Simulation summary

| compound | space group | observed | method | computed band gap [eV] |
|---|---|---|---|---|
| brannerite-type MnV2O6 | C2/m, monoclinic | band gap 1.31 eV (powder, diffuse reflectance) | GW (G0W0 from r2SCAN) | 1.91 |